| Formula | Space group | System | Theory | Remark | Result | measured |
|---|---|---|---|---|---|---|
| cubic RbTlTa2O6 | Fm-3m | - | HSEsol | - | mean atomic volume 12.8 Å3/atom | - |
| monoclinic NaHSe | P21/m | - | HSE06 hybrid DFT | - | theoretical lowest direct bandgap 3.57 eV | - |
| SnCl2 | P3 | - | optB86b-vdW | - | theoretical band-gap energy 2.87 eV | SnCl2 (Pnma): band gap = 3.9 eV (300 K, diffuse reflectance) |
| rhombohedral EuYbPCl | R-3m | - | r2SCAN meta-GGA | the magnetic order is undecided | net spin moment 0.00 μB/atom | - |
| CsPt2Se3 | R-3m | - | r2SCAN+rVV10 | - | net spin moment 0.00 μB/atom | - |
| cubic Y4N3 | Pm-3m | - | r2SCAN meta-GGA | - | D_calc 5.62 g/cc; E_coh per atom 5.99 eV per atom; electronic DOS g(E_F) 0.36 per eV per atom | - |
| BaAg2SnSe4 | I222 | - | HSE06 hybrid DFT | - | theoretical band-gap energy 0.86 eV | band gap = 1.42 eV (orthorhombic) |
| trigonal Co2IO6 | P312 | compare: mixture | DFT-LDA | - | volume in the local-density approximation 9.75 Å3/atom; energy of formation ΔE_f (DFT-LDA) -0.866 eV per atom; largest atomic magnetic moment in the local density approximation 2.17 Bohr magnetons | - |